1. 3R-MoSSe (R3m): HSE06@PBE theoretical direct gap E$_{g}$,dir 2.143 eV
2. WVS2Se2 (P3m1, No. 156), P incorporated on the S sublattice (next to 3 V), 12.5% P: r2SCAN+D3(BJ) unit cell dimension a 3.251 Å, c-axis lattice parameter 12.41 Å, mean dopant–neighbour distance over the 3 closest atoms 2.323 Å, atomic volume change ΔΩ/Ω$_{0}$ -0.301 %
3. WS$_{2}$ (tungsten(IV) sulfide) (P6$_{3}$/mmc): MACE-MPA-0+D3(BJ) (machine-learned potential) formation energy per atom -0.96 eV/atom [experimental value: formation enthalpy = -259.4 kJ/mol (thermochemical tables)]
4. Ti3V2Si3 (P63/mcm): LDA near-Fermi-level density of states (DOS, window half-width ≈ 0.4 eV) 0.671 states/eV per atom
5. Li6CdTl5 (P3m1), Sn substituting for Tl (site 5 of 5), 1 in 15: PBE near-Fermi-level density of states (DOS, window half-width ≈ 0.4 eV) 0.333 states/eV per atom
6. low cristobalite (silicon(IV) oxide), (001) surface, 8.8 Å thick: r2SCAN theoretical band gap 4.16 eV [experimental value: bulk SiO2 (quartz, P3121): band gap = 9.0 eV (approximate)]
7. Ti$_{2}$Mo$_{2}$C$_{3}$ (R3m), neutral carbon vacancy (site 2 of 3), vs. pure elements, 28 atoms/cell: SevenNet-l3i5 (machine-learned potential) energy of formation 1.23 eV
8. GaAlNP(11$\bar{2}$0) surface (R3m), 7.1 Å thick: LDA EA 4.49 eV
9. In$_{3}$AlN$_{4}$(11$\bar{2}$0) surface (P3m1), 8.6 Å thick: PBE theoretical direct gap E$_{g}$,dir 0.680 eV
10. KNaMg$_{2}$As$_{2}$ (Pmm2), with -1.5% equibiaxial strain applied parallel to (100): rVV10 theoretical max. energy gap near E$_{F}$ 0.936 eV, theoretical HOMO-LUMO energy gap ΔE$_{HL}$ 0.936 eV
11. Al2AsP (P3m1), neutral P vacancy, 36-atom cell, from the pure elements: MACE-MPA-0 (machine-learned potential) energy of formation 3.71 eV
12. HfSiS (P4/nmm): PET-MAD-S 1.6+D3(BJ) (machine-learned potential) highest Γ-point phonon frequency of the simulation cell 406.7 cm⁻¹
13. GaAl$_{4}$As$_{5}$ (R3m): PBE unit cell dimension a 4.057 Å, c-axis lattice parameter 49.65 Å, mass per unit volume 3.888 g cm⁻³, average nearest-neighbor distance 2.482 Å, shortest interatomic distance d$_{min}$ 2.480 Å
14. Ta4VC5 (R-3m), P substituting for C (site 1 of 3), 6.67% P: optB88-vdW near-Fermi-level density of states (DOS, window half-width ≈ 0.4 eV) 0.409 states/eV per atom
15. TaMoS$_{2}$Se$_{2}$ (P3m1), neutral antisite selenium on the sulfur sublattice (next to 3 Mo), 24-site supercell: LDA near-Fermi-level density of states (DOS, window half-width ≈ 0.4 eV) 0.351 states/eV per atom
16. HfTiZr$_{2}$Si$_{4}$O$_{16}$ (C2), neutral silicon vacancy (site 1 of 3), vs. pure elements, 24 atoms/cell: AM05 (remark: doubtful: it includes the strain energy of another functional's geometry) energy of formation 13.44 eV
17. CuPt-ordered InGaSb$_{2}$ (R3m): PBEsol unit cell dimension a 4.467 Å, c-axis lattice parameter 21.94 Å
18. SnGe$_{2}$SiO$_{8}$ (P2): PBE average ε$_{∞}$ 4.453, isotropically averaged refractive index n(λ → ∞) 2.110
19. LiBSTe (Pmm2): PBEsol unit cell dimension a 3.118 Å, b 4.112 Å, c-axis lattice parameter 5.828 Å
20. NaYAsBr (P4/mmm), neutral yttrium self-interstitial, 32-site supercell: PBEsol greatest distance moved by any host atom 3.684 Å
21. AlVC$_{2}$(11$\bar{2}$0) surface (P6$_{3}$mc), 8.2 Å thick: PET-OMat-S (machine-learned potential) specific surface energy 1.94 J m⁻²
22. GeSi$_{3}$(001) surface (C2/m), H-terminated 20.0 Å slab: vdW-DF-cx IP 4.66 eV
23. LiCuO(110) surface (I4/mmm), 12.0 Å thick: rigid-ion Morse (force field) specific surface energy 0.32 J m⁻²
24. Ga$_{6}$Te$_{3}$SeS$_{2}$, atomically thin sheet: PBE (remark: doubtful) EA 4.50 eV